Q: What does DFT (PBE) give for the neutral As vacancy in ordered In$_{0.5}$Ga$_{0.5}$P$_{0.75}$As$_{0.25}$ (Pmm2) (supercell size: 32 atoms, reference: pure elements) (remark: doubtful: it includes the strain energy of another functional's geometry)?
A: The formation enthalpy is 2.15 eV.

Task: estimate the PBE+D3(BJ) result for the (11-20) surface plane of ordered LaGa$_{0.5}$Al$_{0.5}$O$_{3}$ (R-3) (thickness t = 10.8 Å).
Answer: calculated E$_{g}$ 3.43 eV

Task: estimate the rev-vdW-DF2 result for P on the C site (site 1 of 2) in ordered Si$_{2.5}$Ge$_{0.5}$C$_{2}$ (I-4m2) (25% P substitution).
Answer: DOS within ~0.4 eV of E$_{F}$ 0.109 states/eV per atom

Task: estimate the HSE03 result for ordered Cs$_{0.5}$K$_{0.5}$Cl$_{0.5}$I$_{0.5}$ (P4/mmm).
Answer: calculated E$_{g}$ 4.81 eV

Task: estimate the revPBE result for the (11-20) surface plane of B$_{2}$PSb (P3m1) (thickness t = 8.7 Å).
Answer: calculated lowest direct bandgap 0.727 eV

Task: estimate the DFT (PBEsol) result for In$_{2}$GaP$_{3}$ (Cmc2$_{1}$).
Answer: ΔE$_{f}$ -0.27 eV per atom

Task: estimate the MACE-MPA-0 (machine-learned potential) result for W$_{3}$ZrGeSi$_{4}$ (Cm).
Answer: G$_{VRH}$ 86.85 GPa, Hill Young's modulus E$_{H}$ 225.5 GPa, highest Γ-point phonon frequency of the simulation cell 353.6 cm^-1, mixing energy relative to W$_{3}$Ge$_{2}$Si$_{4}$ and W$_{3}$Zr$_{2}$Si$_{4}$ in the C2/m structure -2.644 meV atom⁻¹, Voigt-Reuss-Hill Poisson ratio ν$_{VRH}$ 0.298 and polycrystalline longitudinal sound velocity 5.444 km s⁻¹

Task: estimate the DFT (PBEsol) result for the (1 0 1) surface plane of CuAl2-type Zr$_{2}$Rh (thickness t = 6.3 Å).
Answer: DOS within ~0.2 eV of E$_{F}$ 1.404 states/eV per atom

Q: What does MACE-MPA-0 (machine-learned potential) give for neutral N at an interstitial site in Ga$_{2}$Al$_{5}$ (R-3m) (Ga-rich environment, 28 atoms per supercell)?
A: The formation enthalpy is -1.30 eV.

Q: What does r2SCAN meta-GGA give for cubic Ag2O (Pn-3m)?
A: The V/N is 17.9 Å^3/atom.
In experiments on it, the volume is 17.98 Å³/atom (diffraction).

Task: estimate the PET-MAD-S 1.6 (machine-learned potential) result for the (1 0 0) surface plane of LaCuSb$_{2}$ (P4/nmm) (thickness t = 4.3 Å).
Answer: surface energy per unit area 0.72 J/m2

Task: estimate the r2SCAN meta-GGA result for the (0 0 1) surface plane of rock-salt magnesium sulphide (Fm-3m) (thickness t = 12.9 Å).
Answer: surface energy per unit area 0.50 J/m2

Task: estimate the DFT-LDA result for Sn2PbSi3Ge6 (Cm).
Answer: V/N 23.9 Å^3/atom

Q: What does r2SCAN+rVV10 give for a free-standing 2D crystal of SnMoSSe$_{3}$ (Cm) (2 monolayers) (remark: doubtful)?
A: The DOS within ~0.2 eV of E$_{F}$ is 0.351 states/eV per atom.

Q: What does DFT (PBEsol) give for ordered ZnSn$_{0.5}$Si$_{0.5}$O$_{3}$ (R3)?
A: The mean electronic dielectric constant ε$_{∞}$ is 4.458, the direction-averaged n(0) is 2.111 and the n$_{e}$ − n$_{o}$ is -0.029.

Q: What does DFT (PBEsol) give for breithauptite (SbNi)?
A: The V/N is 16.8 Å^3/atom.
When it is measured, the volume is 17.22 Å³/atom (diffraction).